formula & symmetry & system & method & remark & result & experiment \\
\hline
WNbCo6 & P4/mmm & +2.4% biaxial strain in the (001) plane & PET-MAD-S 1.6 (machine-learned potential) & - & cell volume per atom 12 Å3/atom & - \\
Ag & Fm-3m & - & rSCAN & - & density of states N(E) averaged over approximately E_F ± 0.4 eV 0.260 states/eV per atom & - \\
orthorhombic TiRu3Al6 & Amm2 & at 20 GPa & PBE & - & density of states N(E) averaged over approximately E_F ± 0.2 eV 0.377 states/eV per atom & - \\
trigonal Cu2ScGaO4 & P-3m1 & - & r²SCAN & - & wavenumber of the lowest-lying optical phonon at the Brillouin zone centre (negative if imaginary) 50.67 cm⁻¹ & - \\
hexagonal LaH2F & P6/mmm & -1% uniaxial strain along [11-20] & WC & - & calculated minimum direct band gap 2.232 eV & - \\
cubic calcium fluoride & - & -2% biaxial strain in the (001) plane & PBEsol & - & calculated E_g 7.3 eV & unstrained CaF2 (Fm-3m): band gap = 12.0 eV \\
tetragonal Cr2Ni3Zn & P4/mmm & - & PBEsol & doubtful & net magnetization 0.1 Bohr magnetons per atom & - \\
cubic YRh3C & Pm-3m & - & revPBE+U & - & cell volume per atom 15 Å3/atom & - \\
B1 scandium arsenide & - & - & PBEsol & - & cell volume per atom 20 Å3/atom & volume = 20.39 Å³/atom (diffraction) \\
trigonal ScInAlN3 & P3m1 & - & LDA & - & calculated minimum direct band gap 2.182 eV & - \\
monoclinic Sc2O3 (scandium oxide) & C2/m & -2.4% uniaxial strain along [001] & r²SCAN & - & conduction-band effective mass 3.06 mₑ & - \\
rhombohedral ordered Ge1.5Si1.5N4 & R3 & -1.6% biaxial strain in the (0001) plane & HSE06@PBE & - & calculated E_g 4.9 eV & - \\